DFT results

We ran GGA-PBE on LuNiSi3 (Cmmm) and found that its mean atomic volume is 15.9 A^3/atom.
We ran GGA-PBE on tetragonal ZrV2N3 (#139) and found that its computed energy gap is 0.00 eV.
When fluorite CaF2 is calculated with RPBE, the B0 is 68 GPa. Experimentally, it has a bulk modulus of 88 GPa (cubic, polycrystal, 293 K).
We ran GGA-PBEsol on zinc-blende ZnS (F-43m) (+3% biaxial strain in the (001) plane) and found that its energy relative to the unstrained structure is 9.514 meV/atom and its average in-plane normal stress (+ tensile, − compressive) is 2.590 GPa.
When Sc2GeHfO7 (Cm) is calculated with MACE-MPA-0 (machine-learned potential), the minimum optical phonon frequency ω_min at the Γ point (imaginary modes negative) is 87.77 1/cm.
When alpha-Si3N4 (#159) is calculated with GGA-PBEsol, the a is 7.771 Å, the c is 5.633 Å, the theoretical density is 3.163 g/cm3 and the ⟨dNN⟩ is 1.732 Å. Measurements on it find a = 7.748, c = 5.618 Å (α, 298 K) and a density of 3.18 g/cm³ (α, ceramic, sintered).
When monoclinic SnHgS2 (#6) is calculated with rVV10, the mean atomic volume is 23.6 A^3/atom.
We ran PET-OMAD-S (machine-learned potential) on hexagonal WN (#187) (biaxial ε∥ = -2.25%, (0001) plane) and found that its mean atomic volume is 9.9 A^3/atom. When unstrained WN (P-6m2) is measured, the volume is 10.23 Å³/atom (diffraction).
We ran DFT-LDA on B2 RuSc (Pm-3m) and found that its mean atomic volume is 15.5 A^3/atom. Measurements on it find a volume of 16.43 Å³/atom (diffraction).
When tetragonal CaPbHf2O6 (#123) is calculated with MACE-MPA-0 (machine-learned potential), the B0 is 170 GPa.
We ran GGA-PBEsol on tetragonal HfSnO4 (#123) and found that its formation energy per atom is -2.55 eV atom⁻¹.
We ran r²SCAN on a sheet of ZrPI (isotropic in-plane strain of +2%) (remark: doubtful) and found that its electron affinity is 4.78 eV.
When orthorhombic Ta3CB2 (#38) is calculated with MACE-MPA-0 (machine-learned potential), the minimum optical phonon frequency ω_min at the Γ point (imaginary modes negative) is 91.50 1/cm.
We ran PET-MAD-S 1.6 (machine-learned potential) on tetragonal Hf4NbN5 (#139) and found that its mean atomic volume is 11.5 A^3/atom.
When a sheet of HfSSe (isotropic in-plane strain of +2%) is calculated with GGA-PBEsol, the electron affinity is 5.05 eV.
When cubic Sr2CuWS6 (#225) is calculated with GGA-PBE, the formation energy per atom is -0.83 eV atom⁻¹.
We ran EAM (force field) on B2 ZrCu and found that its mean atomic volume is 16.2 A^3/atom.
When TiBiSc2O6 (R32) (at 6 GPa) is calculated with r²SCAN, the max. atomic spin moment ms is 0.474 μB.
When a sheet of GeBi2Te4 is calculated with HSE, the computed Eg^dir is 1.502 eV.
When Ba2NI (R-3m) is calculated with LAK, the mean atomic volume is 33.5 A^3/atom.
When NiAs-type MgSe (#194) is calculated with GGA-PBEsol, the energy difference ΔE vs. the rock salt (B1) structure is 8.60 meV/atom.
We ran r²SCAN on tetragonal Pb2SnTiO6 (#123) and found that its hole effective mass (harmonic mean over directions) is 0.504 m_0.
We ran DFT-LDA on 15R-SiC ((0001) in-plane biaxial strain of +2.4%, no out-of-plane cell relaxation) and found that its hole effective mass (harmonic mean over directions) is 0.532 m_0. As measured, unstrained SiC (alpha, wurtzite, P63mc) has a hole mass of 1 m_e (300 K).
We ran EAM (force field) on Al7Mo (Pm-3) and found that its mean atomic volume is 17.5 A^3/atom.